Simulation summary

Formula & Space group & System & Functional & Remark & Result & lab value \\
\hline
tetragonal WO3 & P4/ncc & - & r²SCAN & - & lattice constant a 5.221 Å; lattice constant c 7.946 Å; density 7.110 g/cm³; mean distance to the nearest neighbour 1.818 Å; shortest distance between two atoms 1.739 Å & a = 5.288, c = 7.863 Å (diffraction); WO3 (P21/c): density = 7.16 g/cm³ \\
Zr3Al & P63/mmc & (0001) surface, 7.5 Å film & optB86b-vdW & - & density of states within about 0.2 eV of the Fermi level 1.806 states/eV per atom & - \\
InGaAl2O6 & R3 & Ge substituting for Al (site 1 of 2), 1 in 8 & PBE+rVV10L & - & theoretical widest gap near the Fermi level 2.502 eV; theoretical gap between filled and empty levels 0.000 eV & - \\
calcite-type scandium borate & - & N-for-O substitution ($\mathrm{N_{O}}$), 8.33% N doping & AM05 & - & net spin moment of the cell 1 μB; largest spin moment on one atom 0.525 μB & - \\
B1 rubidium fluoride(001) slab & - & d$_{slab}$ = 8.4 Å & WC & doubtful: it includes the strain energy of another functional's geometry & surface energy 0.14 J/m2 & - \\
ZrSSe & - & sheet & HSE06@PBE & - & ionization potential 6.37 eV & - \\
CuPt-ordered GaAlAs$_2$(11$\bar{2}$0) slab & - & d$_{slab}$ = 18.0 Å & PW91 & - & electron affinity 4.11 eV & - \\
InGaN$_2$(010) slab & Pmc2$_1$ & d$_{slab}$ = 5.8 Å & HSE06@PBE & - & theoretical band gap 1.82 eV & In0.5Ga0.5N (alloy, wurtzite, P63mc): band gap = 1.75 eV (film, 295 K, optical absorption) \\
Bi$_3$Te$_2$Se & P3m1 & Cl-for-Se substitution ($\mathrm{Cl_{Se}}$) (site 1 of 2), substituted fraction x = 1/6 & PBE+D3(BJ) & - & lattice constant a 4.396 Å; lattice constant c 23.12 Å; mean distance from the doped site to its 3 nearest neighbours 2.991 Å; change in volume per atom 1.002 % & - \\
MgCdZn$_2$O$_4$ & R3m & N-for-O substitution ($\mathrm{N_{O}}$) (next to 4 Zn), +0.75% biaxial strain in the (0001) plane (indexed on the ordered cell), 6.25% N doping & PBE+D3 & - & net spin moment of the cell 1 μB; largest spin moment on one atom 0.481 μB & - \\
Ge3Si3N8 & P-6 & O substituting for N (next to 3 Ge), 1 in 16 & LDA & doubtful: it includes the strain energy of another functional's geometry & substitution energy 0.04 eV & - \\
Sn$_2$GeSiO$_8$ & Cmmm & In-for-Ge substitution ($\mathrm{In_{Ge}}$), substituted fraction x = 1/4 & r²SCAN & - & lattice constant a 6.415 Å; lattice constant b 6.493 Å; lattice constant c 6.064 Å; mean distance from the doped site to its 6 nearest neighbours 2.126 Å; change in volume per atom 2.290 % & - \\
silica(100) slab & I4$_1$/amd & d$_{slab}$ = 5.3 Å & rigid-ion Morse (force field) & - & surface energy 1.64 J/m2 & SiO2 (amorphous): mean surface energy = 0.27 J/m² (surface enthalpy) \\
CaMgF4 & P4/mmm & Ag substituting for Ca, 1 in 4 & GGA-PBEsol & - & theoretical widest gap near the Fermi level 4.649 eV; theoretical gap between filled and empty levels 0.000 eV & - \\
Ge$_3$Si & P$\bar{4}$m2 & - & r²SCAN & - & volume 22.0 Å³/atom & - \\
CdHgTe$_2$(11$\bar{2}$0) slab & R3m & d$_{slab}$ = 4.7 Å & rSCAN & doubtful: it includes the strain energy of another functional's geometry & surface energy 0.17 J/m2 & - \\